First-principles data

With evGW0, we obtain for Be3MgO4 in Pmn2_1 a theoretical E_gap of 9.64 eV.
With r2SCAN+rVV10, we obtain for CmWO3N in P1 a largest site-resolved magnetic moment of 6.44 μ_B, a μ0M of 0.00 T and an energy of the lowest non-ferromagnetic order relative to the ferromagnetic state of -8 meV per magnetic atom.
With r²SCAN, we obtain for ZnLiNaSi in F-43m a heat of formation of -0.10 eV atom⁻¹.
Calculations on cubic perovskite SrFeO3 in Pm-3m with GGA-PBE yield a total magnetic moment per atom of 0.69 μ_B/atom. In experiments on it, the saturation moment per atom is 0.7 μB (in a saturating field, 4 K, pulsed-field magnetization along [111]).
With r²SCAN, we obtain for beta-PbTeO3 a mean atomic volume of 17.3 Å3/atom. In experiments on PbTeO3 (C2/c), the volume is 17.79 Å³/atom (diffraction).
Calculations on BeLi2P4O12 in I-4 with HSE yield a theoretical E_gap of 7.85 eV.
With r²SCAN, we obtain for Zn3SmAs3 in P6_3/mmc a mean atomic volume of 21.7 Å3/atom.
With r²SCAN, we obtain for MnLi2S2 in P-3m1 a largest site-resolved magnetic moment of 4.44 μ_B, a μ0M of 0.00 T and an energy of the lowest non-ferromagnetic order relative to the ferromagnetic state of -6 meV per magnetic atom.
Calculations on ZrPrSb in I4/mmm with r2SCAN+rVV10 yield a heat of formation of -0.95 eV atom⁻¹.
Calculations on FePbBaO3Br in C2/m with a learned potential, which relaxed it where DFT didn't yield an equilibrium volume predicted by a machine-learned interatomic potential of 18.00 Å3/atom, a formation energy from geometry optimization with a machine learning interatomic potential alone of -1.885 eV atom⁻¹ and an energy above the convex hull after relaxation with a machine-learned potential alone of 98 meV atom⁻¹.
With HSE, we obtain for BiNbO4 in I41/a a theoretical lowest direct bandgap of 4.19 eV. Experimentally, BiNbO4 (P-1) has an optical gap of 3.36 eV (at an unstated temperature, by diffuse reflectance, on a polycrystal).
Calculations on BiTl2NaF6 in Fm-3m with r²SCAN yield a heat of formation of -2.37 eV atom⁻¹.
Calculations on Tc2Os2Ca3O12 in P1 with r²SCAN yield a mean atomic volume of 11.8 Å3/atom.
With r2SCAN+rVV10, we obtain for Bi2Yb2Ba2O in I4/mmm a compression modulus of 44 GPa.
Calculations on GeP2 in Cmc21 with r²SCAN yield a ρ_calc of 3.15 g/cm3 and a cohesive energy per atom of 3.56 eV atom⁻¹.
Calculations on Al2RbFrF8 in P4/mmm with r²SCAN yield a mean atomic volume of 14.9 Å3/atom.